* NaNb$_{2}$S$_{4}$ [Pmm2]: r²SCAN+rVV10 enthalpy of formation -1.39 eV atom⁻¹
* Nb12AlSiSb2 [Fm-3]: DFT (r2SCAN) mean atomic volume 17.8 Å³/atom
* KZnP [P6$_{3}$/mmc]: r²SCAN+rVV10 density ρ 3.16 g/cm3, E$_{hull}$ (compound itself excluded from the hull) -103 meV per atom, energy of cohesion 2.63 eV atom⁻¹
* YRh$_{2}$ [Fd-3m]: DFT (r2SCAN) fraction of incident solar radiation absorbed by a flat surface 33 %, −ε$_{1}$/ε$_{2}$ at 250 nm 0.29, optical reflectance for 250 nm light 46 %, visible light transmittance of a film 10 nm thick 19 %, 250 nm reflectivity contrast between light polarizations 0 points
* Na$_{4}$WO$_{5}$ [P-1]: hybrid DFT (HSE06) theoretical energy band gap 5.11 eV
* IrAsS [Pmn2$_{1}$]: r²SCAN+rVV10 density ρ 9.87 g/cm3, E$_{hull}$ (compound itself excluded from the hull) 43 meV per atom, energy of cohesion 5.25 eV atom⁻¹ [experiment: IrAsS (pyrite-type derivative): density = 10.23 g/cm³ (298 K, X-ray density)]
* Mg$_{2}$AlB$_{6}$ [P6/mmm]: DFT (r2SCAN) mean atomic volume 9.1 Å³/atom
* Hf3ZrCN3 [Pm-3m]: r²SCAN, for the best-conducting or the mean polarisation lowest plasmon excitation energy (polarization-averaged or polarized along the best-conducting direction) 2.83 eV
* β-TeO$_{2}$: DD-r²SCANH with spin-orbit coupling theoretical energy band gap 4.08 eV [experiment: optical gap = 3.7 eV (optical absorption)]
* CsRh$_{2}$As$_{2}$ [I4/mmm]: DFT-PBEsol total magnetic moment per atom 0.00 μ_B/atom
* BaZrTeS$_{2}$ [P4/nmm]: r²SCAN+rVV10 total magnetic moment per atom 0.00 μ_B/atom
* K$_{4}$H$_{3}$Cl [Pm-3m]: rev-vdW-DF2 total magnetic moment per atom 0.00 μ_B/atom
* Ba$_{2}$Mn$_{2}$SbAsF$_{2}$ [P4/nmm]: DFT (r2SCAN) (remark: or more) maximum directional electron effective mass 50 m₀, largest principal effective mass of holes 50 m₀
* HfAu2 [I4/mmm]: DFT (r2SCAN) fraction of incident solar radiation absorbed by a flat surface 50 %, −ε$_{1}$/ε$_{2}$ at 633 nm 0.00, optical reflectance for 633 nm light 42 %, visible light transmittance of a film 10 nm thick 24 %
* LaAgO$_{2}$ [R-3m]: DFT (r2SCAN) r2SCAN electronic dielectric constant 4.48
* NaCoSe$_{2}$ [P-3m1]: r²SCAN, of the electrons alone refraction index 3.460, birefringence 1.190
* Nd$_{14}$Ti$_{15}$O$_{39}$S$_{12}$ [Cmm2]: DFT (r2SCAN) enthalpy of formation -3.21 eV atom⁻¹
* NaAlS$_{2}$ [Cc]: hybrid DFT (HSE06) theoretical energy band gap 4.36 eV
* CuBSeS [Cc], carriers: holes: PBEsol, with the gap widened to HSE06's electronic dielectric constant with a scissor shift to the HSE06 band gap 7.9, static dielectric constant with the band gap corrected to the HSE06 value 9.0
* MoO$_{3}$ [P31m]: r²SCAN, for one domain at 0 K unsigned longitudinal piezoelectric modulus d in the c direction 45.4 pC/N
* ZrTiGe [I4/mmm]: DFT (r2SCAN) enthalpy of formation -0.82 eV atom⁻¹
* NaAgTe [P6$_{3}$mc]: r²SCAN+rVV10 total magnetic moment per atom 0.00 μ_B/atom
* Tl$_{2}$In$_{2}$Te$_{3}$ [R-3m]: r²SCAN+rVV10 density ρ 6.77 g/cm3, energy of cohesion 2.86 eV atom⁻¹, D(E$_{F}$) 0.05 per eV per atom
* TlScSe$_{2}$ [R-3m], temperature: 600, carriers: electrons, doping: 19: DFT (r2SCAN) μ$_{e}$ (AMSET, 600 K, second-best axis) 4 cm² V⁻¹ s⁻¹, relative contribution of polar optical phonons to electron scattering in the pure crystal at 600 K 93 %, inverse electron lifetime due to polar phonons in the impurity-free crystal at 600 K 371.1 per ps, electron mobility at n = 10¹⁹ cm⁻³ and 600 K (AMSET) 3 cm² V⁻¹ s⁻¹, AMSET n-type conductivity at 600 K for n = 10¹⁹ cm⁻³ 5.00 S/cm, electron DP constant 1.6 eV